crystal  symmetry  system  method  remark  result  expt.
Ca2SnO4  Fddd, orthorhombic  -  MACE-MPA-0 (machine-learned potential)  -  ΔHf -2.5 eV per atom  -
AuScO2  R-3m, rhombohedral  on the lattice of AgScO2  B3LYP  -  Voigt–Reuss–Hill shear modulus 52.48 GPa; Hill Young's modulus EH 139.5 GPa; elastic tensor component C11 210.6 GPa; elastic tensor component C12 70.97 GPa; elastic tensor component C13 89.19 GPa; elastic tensor component C33 340.8 GPa  -
PuSb  P4/mmm, tetragonal  -  r2SCAN  -  total magnetic moment per atom 2.9 μ_B/atom  PuSb (Fm-3m): net moment = 0.335 μB/atom (by magnetisation measurements)
Pb3In2O6  I4/mmm  -  vdW-DF-cx  doubtful  average electron effective mass 0.52 mₑ  -